| crystal | space group | case | lab value | method | remark | result |
|---|---|---|---|---|---|---|
| T2-Ta₅B₂Si | - | B_Si⁰, 32-atom cell, from the pure elements | - | r2SCAN+rVV10+SOC | doubtful: it includes the strain energy of another functional's geometry | formation energy 1.56 eV |
| (110)-oriented tetragonal PdNi₄Cu₄ surface | I4/mmm | 10.7 Å film | - | DFT (LDA) | - | magnetic moment per atom 0.16 Bohr magnetons per atom |
| InSiTe3 | - | sheet | - | DFT-HSE06 | - | conduction band minimum below the vacuum level 4.17 eV |
| trigonal In₃B₃P₅As | P3m1 | Al_In (site 2 of 3), 1 in 9 | - | TM | - | N(E) within ~0.4 eV of E_F 0.106 states/eV per atom |
| tetragonal Cu₂ICl | P4̄m2 | - | - | DFT-PBEsol | doubtful: the cell and its end members may not have kept one structure | formation energy referenced to the F4̄3m phases of CuI and CuCl 26.77 meV atom⁻¹ |
| monoclinic La₃BiO₃ | C2/m | - | - | evGW0@PBEsol | - | calculated largest gap near E_F 1.419 eV; calculated ε(lowest unoccupied) − ε(highest occupied) 1.419 eV |
| (110)-oriented tetragonal ScPt₂In surface | P4/mmm | 17.0 Å film | - | DFT-HSE06 | doubtful: it includes the strain energy of another functional's geometry | E_surf 0.98 J/m^2 |
| tetragonal Ga₂S₂Se | I4₁md | - | - | evGW0@r2SCAN | - | calculated largest gap near E_F 4.061 eV; calculated ε(lowest unoccupied) − ε(highest occupied) 4.061 eV |
| rhombohedral CsMgH₃ | R3̄m | O_H (site 1 of 2), 11.1% O | - | DFT-HSE06 | - | calculated largest gap near E_F 3.474 eV; calculated ε(lowest unoccupied) − ε(highest occupied) 0.000 eV; net spin magnetisation per cell 1 μ_B; maximum atom-resolved spin moment 0.460 μ_B |
| ScMoC2 | P63/mmc | - | - | DFT (LDA) | - | calculated band gap E_g 0.00 eV |
| InAl4AsSb4 | R3m | - | - | DFT-r2SCAN | - | formation energy per atom -0.29 eV/atom |
| orthorhombic NiSi | Pmmn | - | - | DFT-HSE06 | - | N(E) within ~0.4 eV of E_F 0.209 states/eV per atom |
| trigonal Sr₃ZnTa₂O₉ | P3̄m1 | - | - | DFT-PBEsol | - | average volume per atom 12.8 Å^3/atom |
| Fe4NiAl3 | Cmmm | - | - | DFT-PBEsol | - | magnetic moment per atom 0.16 Bohr magnetons per atom |
| trigonal HfSnPtS₆ | P3m1 | Hf_Sn⁰, 36-atom cell | - | N12-SX | - | calculated largest gap near E_F 1.090 eV; calculated ε(lowest unoccupied) − ε(highest occupied) 1.090 eV |
| orthorhombic CoPdZrSi₂ | F222 | - | - | DFT-PBEsol | - | average volume per atom 14.3 Å^3/atom |
| monoclinic Hf₂Zr₂PtCu | Pm | - | - | GAM | - | N(E) within ~0.4 eV of E_F 0.729 states/eV per atom |
| tetragonal InGaSn₂ | P4/mmm | - | - | EV93 | doubtful: the k-mesh, or the interpolation on it, may be too coarse | N(E) within ~0.4 eV of E_F 0.406 states/eV per atom |
| tetragonal Ta₂Nb₂Ru | I4/mmm | - | - | SevenNet-l3i5 (machine-learned potential) | - | average volume per atom 17.3 Å^3/atom |
| MgLa2Rh4Si3 | P-4m2 | neutral Si vacancy (5-fold site), 30-atom cell, from the pure elements | - | DFT-HSE06 | doubtful: it includes the strain energy of another functional's geometry | formation energy 3.24 eV |
| orthorhombic WSSe | Pnma | - | WSSe (P3m1): optical gap 1.84 eV (film, 1 layer, photoluminescence band centre) | DD-r2SCANH | - | calculated largest gap near E_F 1.552 eV; calculated ε(lowest unoccupied) − ε(highest occupied) 1.552 eV |
| tetragonal CaZnIn₅ | P4/mmm | Y_Ca, 1 in 4 | - | rev-vdW-DF2 | - | N(E) within ~0.4 eV of E_F 0.410 states/eV per atom |
| Sc₃NiAl₃Si₂ | - | (101̄0)-cut slab, about 11 Å thick (on the ordered crystal's own axes), with Mg for the outermost Sc | - | mBEEF | - | N(E) within ~0.2 eV of E_F 0.409 states/eV per atom |
| (112̄0)-oriented rhombohedral Ag₄Al₃ surface | R3̄m | 5.8 Å film | - | DFT-r2SCAN | - | electron work function 4.16 eV |
| tetragonal AcZn₂VN₄ | I4̄2m | v_N⁰, 32-atom cell | - | r2SCAN+rVV10 | - | net spin magnetisation per cell 0.953 μ_B; maximum atom-resolved spin moment 0.194 μ_B |
| (0001)-oriented rhombohedral Ti₂Mo₅ surface | R3̄m | 12.7 Å film | - | EAM (force field) | - | E_surf 2.46 J/m^2 |
| Ag5Cu3 | I4mm | (100) surface, 5.9 Å film | - | DFT-r2SCAN | - | electron work function 4.33 eV |
| hexagonal LaRu | P6₃/mmc | - | - | DFT-r2SCAN | - | a-axis lattice constant 4.934 Å; lattice parameter c 4.843 Å; density ρ 7.806 g/cm3; mean nearest-neighbour (NN) spacing 2.758 Å; minimum atomic pair distance r_min 2.422 Å |
| (110)-oriented tetragonal Zr₃In₂Al surface | P4/mmm | 6.5 Å film | - | DFT-r2SCAN | - | N(E) within ~0.2 eV of E_F 1.015 states/eV per atom |
| titanite-type CaGe₂O₅ | C2/c | P_O (site 1 of 3), 1 in 20 | - | r2SCAN+rVV10 | - | net spin magnetisation per cell 1 μ_B; maximum atom-resolved spin moment 0.456 μ_B |
| tetragonal CaFAt | P4/nmm | - | - | PET-MAD-S 1.6+D3(BJ) (machine-learned potential) | - | elastic constant C44 10.38 GPa; Poisson's ratio ν_H in the Hill approximation 0.203 |
| monoclinic PdPtNi₃ | Pm | - | - | DFT-PBEsol | - | average volume per atom 12.3 Å^3/atom |